First-principles data

PBEsol+D3(BJ) run on AuAg in I4₁/amd finished: formation energy = -0.06 eV atom⁻¹; vs lab value: Ag0.5Au0.5 (alloy, Fm-3m): formation enthalpy = -0.95 kcal/mol (solid solution)
HSE06 run on Cu₂HgZrSe₂Te₂ in Fmm2 finished: volume per atom = 27.6 Å³/atom
PBEsol on HSE06 bands with spin–orbit coupling run on hexagonal CdS, +3% (0001) biaxial strain finished: spherically averaged electron mobility μn (300 K) = 345.4 cm² V⁻¹ s⁻¹, mean electron mobility in the plane of strain at room temperature = 359.8 cm² V⁻¹ s⁻¹, mobility of electrons along the normal to the strained plane at room temperature = 316.6 cm² V⁻¹ s⁻¹, direction-averaged hole drift mobility at room temperature = 29.18 cm² V⁻¹ s⁻¹, mean mobility of holes parallel to the strained plane at room temperature = 18.75 cm² V⁻¹ s⁻¹, hole mobility perpendicular to the strained plane at room temperature = 50.04 cm² V⁻¹ s⁻¹; vs lab value: unstrained CdS (P63mc): electron mobility = 0.034 m²/(V s) (300 K, intrinsic); unstrained CdS (hexagonal, P63mc): hole mobility = 50 cm²/(V s) (300 K, highest reported)
optB88-vdW run on HgZn₂Te₃ in Imm2 (remark: doubtful: the gap is so narrow that the bands may be inverted) finished: electron effective mass = 0.02 m0
PBEsol run on PbRuTeO6 in P312 finished: lowest Γ-point phonon frequency excluding acoustic modes (imaginary reported as negative) = 79.78 cm⁻¹
r2SCAN run on YScCu2Ga2 in P-3m1, at 3 GPa (remark: without LO-TO splitting) finished: top zone-centre optical mode = 254 cm⁻¹
MS-B86bl run on Ti₂NbC₂Si in P-6m2 finished: formation energy = -0.78 eV atom⁻¹
r2SCAN+D4 run on ordered Cu₃In₀.₅Al₀.₅ in P-6m2 finished: DOS within ~0.2 eV of EF = 0.306 states/eV per atom
PBEsol run on Au₂ZnSnTe₄ in I-4 finished: formation energy = -0.12 eV atom⁻¹
r2SCAN+rVV10 run on Na₂PbGeTe₂Se₂ in Fmm2 finished: formation energy = -0.69 eV atom⁻¹
HSE06 run on Ba3Bi2 in R-3 finished: calculated minimum direct band gap = 0.270 eV
LDA run on MgZnSe2 in Pmn21 finished: formation energy = -0.86 eV atom⁻¹
r2SCAN+rVV10 run on Al4PAsSb2 in R3m, +2.4% shear strain between [1-100] and [11-20] finished: E_strained − E_unstrained = 1.879 meV per atom, σ_shear = 0.995 GPa
PET-MAD-S 1.6 (machine-learned potential) run on LiTlGeF₆ in P312 finished: volume per atom = 15.5 Å³/atom
PBEsol run on Pb₃Nb₂O₈ in R-3m, in the Ba₃Nb₂O₈ lattice (remark: without LO-TO splitting) finished: top zone-centre optical mode = 853 cm⁻¹
optB86b-vdW run on SnGeAs2 in I-42d finished: formation energy = 0.13 eV atom⁻¹
HSEsol run on Al₄N₃P in Pmm2 finished: compression modulus = 167 GPa
PBEsol run on La₂Ga₂O₂Se₃S in Pmc2₁ finished: formation energy = -1.85 eV atom⁻¹
r2SCAN run on InHCl in I4/mmm finished: a-axis length = 4.321 angstrom, calculated density = 3.093 g/cc, mean nearest-neighbour distance = 2.112 angstrom
r2SCAN run on Ag₂CdSiSe₄ in I-42m, under uniaxial strain of -0.5% in the [001] direction (remark: without LO-TO splitting) finished: top zone-centre optical mode = 406 cm⁻¹
WC run on ReAlSn in I4mm finished: calculated energy band gap = 0.22 eV
r2SCAN run on InBi in P4/nmm, +1.6% (001) biaxial strain (remark: doubtful: it relaxed to a cell whose proportions differ from the given one's by over 8%) finished: volume per atom = 31.7 Å³/atom; vs lab value: unstrained InBi (P4/nmm): volume = 29.88 Å³/atom (diffraction)
HSE06 run on LiF in Fm-3m, +0.8% biaxial strain in the (110) plane finished: calculated energy band gap = 11.33 eV; vs lab value: unstrained LiF (Fm-3m): band gap = 13.6 eV (direct)
EAM (force field) run on Ti₈Mo₂CoNi in I4/mmm (remark: without LO-TO splitting) finished: top zone-centre optical mode = 292 cm⁻¹
WC run on Lu₄SnC₂Sb in P-6m2 finished: calculated energy band gap = 0.00 eV
PET-MAD-S 1.6+D3(BJ) (machine-learned potential) run on In₄GeSb₂S in I-42m finished: formation energy = -0.23 eV atom⁻¹
HISS run on NiPt₅Fe₂ in I4/mmm, -1.2% (001) biaxial strain finished: magnetization M = 1.27 Bohr magnetons per atom
r2SCAN run on CaYC₄ in Cmmm, under uniaxial strain of +3% in the [001] direction finished: maximum first-shell bond length around yttrium = 2.792 angstrom, average lateral strain = -0.355 %
LDA run on ordered PbS₀.₂Te₀.₈ in R3m finished: volume per atom = 39.1 Å³/atom
PBEsol+SOC run on Mn₆InGaC₂ in Fm-3m, under uniaxial strain of -2% in the [001] direction finished: DOS within ~0.2 eV of EF = 1.210 states/eV per atom, maximum spin magnetic moment on a single atom = 2.490 μ_B, maximum magnitude of the site-projected orbital moment = 0.046 μ_B
r2SCAN+D3(BJ)-ATM+SOC run on RbAg₂RhF₆ in R-3, -0.8% (11-20) biaxial strain finished: calculated minimum direct band gap = 2.185 eV
mTASK run on Li₃Sc₃Ag₃Al₂Ga in Imm2, +0.5% (001) biaxial strain finished: calculated energy band gap = 0.31 eV